DFT results

According to vdW-DF-cx, B2 ScRh has a lattice constant a of 3.189 Å. As measured, it has a = 3.206 Å (CsCl type).

According to G0W0@HSE06, Nowotny–Juza LiZnN (based on the r2SCAN crystal structure) has a computed least direct gap of 2.37 eV. As measured, it has a band gap of 1.91 eV (at an unstated temperature).